{"compound": "CsRu2O5F", "space_group": "No. 74", "method": "r2SCAN", "largest atomic moment [μB]": 1.23, "magnetisation [T]": 0.00, "size of the spin polarisation at Fermi level [%]": 47}
{"compound": "MnSe", "space_group": "No. 9", "method": "r2SCAN", "largest atomic moment [μB]": 4.25, "magnetisation [T]": 0.38, "lead of parallel spins over the best other order [meV per magnetic atom]": -231}
{"compound": "FeZn2", "space_group": "No. 123", "method": "PBE", "largest atomic moment [μB]": 2.00, "magnetisation [T]": 0.00, "size of the spin polarisation at Fermi level [%]": 0.0, "lead of parallel spins over the best other order [meV per magnetic atom]": -4}
{"compound": "Mn5Rh7Sb2", "space_group": "R-3m", "method": "r2SCAN+rVV10", "largest atomic moment [μB]": 4.01, "magnetisation [T]": 1.36, "size of the spin polarisation at Fermi level [%]": 98, "lead of parallel spins over the best other order [meV per magnetic atom]": 14.4}
{"compound": "BaMnRuH6", "space_group": "Cc", "method": "r2SCAN", "largest atomic moment [μB]": 3.71, "magnetisation [T]": 0.00, "lead of parallel spins over the best other order [meV per magnetic atom]": -32}
{"compound": "Zr3VAs5", "space_group": "P63/mcm", "method": "r2SCAN", "largest atomic moment [μB]": 1.80, "magnetisation [T]": 0.00, "size of the spin polarisation at Fermi level [%]": 0.0, "lead of parallel spins over the best other order [meV per magnetic atom]": -196}
{"compound": "EuRh4As3", "space_group": "No. 123", "method": "r2SCAN", "largest atomic moment [μB]": 6.82, "magnetisation [T]": 0.58, "size of the spin polarisation at Fermi level [%]": 17, "lead of parallel spins over the best other order [meV per magnetic atom]": 3}
{"compound": "RbCr2F6", "space_group": "C2/m", "method": "r2SCAN+U", "remark": "the magnetic order is undecided", "largest atomic moment [μB]": 3.10, "magnetisation [T]": 0.33, "lead of parallel spins over the best other order [meV per magnetic atom]": -4}
{"compound": "Mn2FeNi", "space_group": "No. 123", "method": "r2SCAN", "largest atomic moment [μB]": 3.59, "magnetisation [T]": 2.50, "size of the spin polarisation at Fermi level [%]": 51, "lead of parallel spins over the best other order [meV per magnetic atom]": 11}
{"compound": "Zr2VCo3", "space_group": "R-3m", "method": "r2SCAN", "remark": "the magnetic order is undecided", "largest atomic moment [μB]": 0.87, "magnetisation [T]": 0.00, "size of the spin polarisation at Fermi level [%]": 0.0, "lead of parallel spins over the best other order [meV per magnetic atom]": -2}
{"compound": "RbFeCl4", "space_group": "No. 62", "method": "r2SCAN+U+rVV10", "largest atomic moment [μB]": 3.90, "magnetisation [T]": 0.00, "lead of parallel spins over the best other order [meV per magnetic atom]": -7}
{"compound": "MnO", "space_group": "No. 136", "method": "r2SCAN", "largest atomic moment [μB]": 3.86, "magnetisation [T]": 0.00, "lead of parallel spins over the best other order [meV per magnetic atom]": -202, "observed": "MnO (rock-salt, Fm-3m): ordered moment = 4.7 μB (for Mn)"}
{"compound": "UIr2AlSi", "space_group": "No. 129", "method": "r2SCAN", "largest atomic moment [μB]": 2.18, "magnetisation [T]": 0.00, "size of the spin polarisation at Fermi level [%]": 0.0, "lead of parallel spins over the best other order [meV per magnetic atom]": -161.7}
{"compound": "Mo2O5", "space_group": "No. 15", "method": "r2SCAN+U", "largest atomic moment [μB]": 1.09, "magnetisation [T]": 0.00, "size of the spin polarisation at Fermi level [%]": 0.0, "lead of parallel spins over the best other order [meV per magnetic atom]": -7}
{"compound": "tetragonal MnFeAs", "space_group": "No. 129", "method": "r2SCAN", "largest atomic moment [μB]": 3.85, "magnetisation [T]": 0.74, "size of the spin polarisation at Fermi level [%]": 54, "lead of parallel spins over the best other order [meV per magnetic atom]": -118, "observed": "ordered moment = 3.6 μB (Cu2Sb type, for Mn, M(II) site, mainly Mn)"}
{"compound": "SrCu2FeO4", "space_group": "No. 131", "method": "r2SCAN+U", "largest atomic moment [μB]": 3.46, "magnetisation [T]": 0.29, "size of the spin polarisation at Fermi level [%]": 46, "lead of parallel spins over the best other order [meV per magnetic atom]": 27}
{"compound": "HfCo5", "space_group": "No. 191", "method": "r2SCAN", "largest atomic moment [μB]": 1.83, "magnetisation [T]": 1.14, "size of the spin polarisation at Fermi level [%]": 61, "lead of parallel spins over the best other order [meV per magnetic atom]": 119.1}
{"compound": "Fe2Ni2Pt", "space_group": "P4/m", "method": "PBE", "largest atomic moment [μB]": 2.83, "magnetisation [T]": 1.39, "size of the spin polarisation at Fermi level [%]": 52, "lead of parallel spins over the best other order [meV per magnetic atom]": 43}
{"compound": "NiPtO3", "space_group": "Cmmm", "method": "r2SCAN+U", "largest atomic moment [μB]": 1.72, "magnetisation [T]": 0.00, "lead of parallel spins over the best other order [meV per magnetic atom]": -6}
{"compound": "BiFeO3", "space_group": "No. 54", "method": "HSE06", "largest atomic moment [μB]": 3.78, "magnetisation [T]": 0.00, "lead of parallel spins over the best other order [meV per magnetic atom]": -173, "observed": "BiFeO3 (R3c): saturation magnetisation = 0.01488 T (film, 298 K, weak ferromagnetism, maximum field 2387 kA/m); BiFeO3 (R3c): ordered moment = 3.9 μB (for Fe, give or take 0.2, including the spin that spreads onto neighbouring oxygen, at 5 K, by inelastic neutron scattering, on a single crystal)"}
{"compound": "Mo2FeB2", "space_group": "Immm", "method": "r2SCAN", "largest atomic moment [μB]": 1.82, "magnetisation [T]": 0.00, "size of the spin polarisation at Fermi level [%]": 0.0, "lead of parallel spins over the best other order [meV per magnetic atom]": -10}
{"compound": "MnMo2O7", "space_group": "No. 148", "method": "r2SCAN+U", "largest atomic moment [μB]": 4.20, "magnetisation [T]": 0.00, "lead of parallel spins over the best other order [meV per magnetic atom]": -3}
{"compound": "Li2Cu2O3", "space_group": "No. 12", "method": "r2SCAN", "largest atomic moment [μB]": 0.58, "magnetisation [T]": 0.00, "lead of parallel spins over the best other order [meV per magnetic atom]": -125}
{"compound": "YNi2", "space_group": "P6/mmm", "method": "PBE", "largest atomic moment [μB]": 0.24, "magnetisation [T]": 0.00, "size of the spin polarisation at Fermi level [%]": 0.0, "lead of parallel spins over the best other order [meV per magnetic atom]": -1.1}
{"compound": "BaMn(CO3)F2", "space_group": "P63/m", "method": "r2SCAN+rVV10", "largest atomic moment [μB]": 4.09, "magnetisation [T]": 0.00, "lead of parallel spins over the best other order [meV per magnetic atom]": -13}
{"compound": "TiVNi2Ga2", "space_group": "No. 194", "method": "PBE", "largest atomic moment [μB]": 0.54, "magnetisation [T]": 0.00, "size of the spin polarisation at Fermi level [%]": 0.0, "lead of parallel spins over the best other order [meV per magnetic atom]": -4}
{"compound": "Li2OsNbO6", "space_group": "No. 34", "method": "r2SCAN", "largest atomic moment [μB]": 1.32, "magnetisation [T]": 0.00, "lead of parallel spins over the best other order [meV per magnetic atom]": -50}
{"compound": "CeMg2Si2", "space_group": "No. 123", "method": "r2SCAN", "largest atomic moment [μB]": 0.91, "magnetisation [T]": 0.00, "size of the spin polarisation at Fermi level [%]": 0.0, "lead of parallel spins over the best other order [meV per magnetic atom]": -13}
{"compound": "LiLaMgAu", "space_group": "No. 216", "method": "r2SCAN", "largest atomic moment [μB]": 0.14, "magnetisation [T]": 0.11, "size of the spin polarisation at Fermi level [%]": 25, "lead of parallel spins over the best other order [meV per magnetic atom]": 23}
{"compound": "MnRhSbO6", "space_group": "P42nm", "method": "r2SCAN+U", "remark": "the magnetic order is undecided", "largest atomic moment [μB]": 2.67, "magnetisation [T]": 0.37, "lead of parallel spins over the best other order [meV per magnetic atom]": 2}
{"compound": "FeCoP", "space_group": "No. 62", "method": "r2SCAN", "largest atomic moment [μB]": 2.15, "magnetisation [T]": 0.78, "size of the spin polarisation at Fermi level [%]": 42}
{"compound": "natisite-type Li2VSiO5", "method": "r2SCAN", "largest atomic moment [μB]": 0.70, "magnetisation [T]": 0.00, "lead of parallel spins over the best other order [meV per magnetic atom]": -1, "observed": "ordered moment = 0.55 μB (powder, for V, 1.5 K, polarised neutron diffraction)"}